Simulation summary

With PBEsol, we obtain for ZrTiO4 in P-4m2 (on the lattice of GeTiO4) a mean distance to the closest neighbouring atom of 1.928 Å and an average nearest-neighbor distance at the 4-coordinate Zr site of 1.968 Å. With EAM (force field), we obtain for Fe2Pt3Ni3 in Cmmm (at 5 GPa) a mean atomic volume of 11.8 A^3/atom. With PBEsol, we obtain for orthorhombic Al$_{3}$Co$_{3}$TaTi in Pmm2 a formation enthalpy of -0.22 eV/atom. Calculations on tetragonal Cu$_{2}$FeSnSe$_{4}$ (CFTSe) in I$\bar{4}$2m (+1.5% biaxial strain in the (001) plane, other dimensions held) with HSE03 yield a maximum site-projected spin moment of 3.374 μB. Calculations on tetragonal ordered Hf$_{0.5}$Zr$_{0.5}$O$_{2}$ in P$\bar{4}$m2 (-2% biaxial strain in the (001) plane) with HSE06@PBE yield a theoretical minimum direct band gap of 6.476 eV. With LDA, we obtain for CdMgTe2 in P3m1 a minimum optical phonon frequency ω$_{min}$ at the Γ point (imaginary modes negative) of 30.56 1/cm. With r2SCAN, we obtain for marcasite-type RuAs2 in Pnnm (+3% biaxial strain in the (001) plane, other dimensions held) (remark: without LO-TO splitting) a highest Γ-point phonon frequency of 272 1/cm. Calculations on Ru5Si3 in Pbam (+1.6% biaxial strain in the (001) plane) with PBEsol yield a distance from silicon to the furthest atom in its first coordination sphere of 3.141 Å and an out-of-plane strain ε$_{⊥}$ for the (001) orientation of -1.399 %. With r2SCAN+D3(BJ)-ATM, we obtain for orthorhombic AlB$_{3}$N$_{4}$ in Imm2 (at 6 GPa) (remark: doubtful) a hole eff. mass (directional harmonic avg.) of 1.133 m_0. Calculations on In3Al2As2Sb3 in Imm2 with PBE yield a length of lattice vector a of 4.443 Å, a cell length b of 4.446 Å, a unit-cell edge length c of 31.30 Å, a density of 4.907 g/cm3, a mean distance to the closest neighbouring atom of 2.681 Å and a minimum first-shell coordination distance d$_{min}$ of As of 2.558 Å. With r2SCAN+D3(BJ), we obtain for wurtzite boron phosphide in P6$_{3}$mc a mean atomic volume of 11.6 A^3/atom. Measurements on BP (F-43m) find a volume of 11.68 Å³/atom (diffraction). Calculations on MgSnSi2O7 in C2 with PBE yield a formation enthalpy of -2.45 eV/atom. With PBE, we obtain for t-zirconia (-1.2% biaxial strain in the (001) plane) a mean atomic volume of 11.2 A^3/atom. Experimentally, unstrained ZrO2 (P42/nmc) has a volume of 11.16 Å³/atom (diffraction). Calculations on SrPbHf2S6 in Amm2 with MACE-MPA-0 (machine-learned potential) yield a Hill shear modulus of 26.37 GPa, a polycrystalline Young's modulus (Hill) of 67.88 GPa, a Poisson's ratio (Voigt–Reuss–Hill average) of 0.287, a polycrystalline P-wave velocity of 3.873 km s⁻¹, a shear sound speed (polycrystalline) of 2.116 km s⁻¹ and a θ$_{D}$ from the mean sound velocity of 244.2 K. With PBE, we obtain for tetragonal SrTiO$_{3}$ (strontium titanate) in I4/mcm (on the lattice of SrHfO3) a mean distance to the closest neighbouring atom of 2.225 Å and an average nearest-neighbor distance at the 6-coordinate Ti site of 2.061 Å. With PBE+D3(BJ), we obtain for orthorhombic Mg$_{2}$Se$_{3}$TeZn$_{2}$ in Fmm2 (+0.75% biaxial strain in the (001) plane) an average electron effective mass of 0.14 m_0. With PBE, we obtain for tetragonal Ge$_{2}$N$_{4}$Si in I$\bar{4}$2d an average electron effective mass of 0.29 m_0. With HSE06@PBE, we obtain for CuPt-ordered GaP$_{0.5}$As$_{0.5}$ a theoretical minimum direct band gap of 1.802 eV. Measurements on GaP0.5As0.5 (alloy, F-43m) find a smallest direct gap of 2.04 eV (polycrystal, 1e+17 carriers per cm³, 300 K, electroreflectance). Calculations on orthorhombic FeIP in Pmn2$_{1}$ (+2% uniaxial strain along [010]) with GW (G₀W₀@PBE) yield a theoretical minimum direct band gap of 0.742 eV. With r2SCAN, we obtain for K2AuF4 in C2/m (started as C2/m) a formation enthalpy of -2.08 eV/atom. Calculations on monoclinic C$_{2}$SiW in Pm (+0.5% uniaxial strain along [010]) with r2SCAN yield a mean atomic volume of 11.6 A^3/atom. Calculations on double perovskite strontium gallium tantalate in Fm$\bar{3}$m (+1% biaxial strain in the (110) plane) with PET-OMat-S (machine-learned potential) (remark: without LO-TO splitting) yield a highest Γ-point phonon frequency of 818 1/cm. Calculations on PbCdSeTe in R3m with r2SCAN yield a formation enthalpy of -0.54 eV/atom. With PBEsol, we obtain for TiO2 in P3221 a density of 2.241 g/cm3, a mean distance to the closest neighbouring atom of 1.810 Å, a length of lattice vector a of 5.715 Å, a unit-cell edge length c of 6.279 Å and an average nearest-neighbor distance at the 4-coordinate Ti site of 1.810 Å. As measured, TiO2 (rutile, P42/mnm) has a density of 4.24 g/cm³.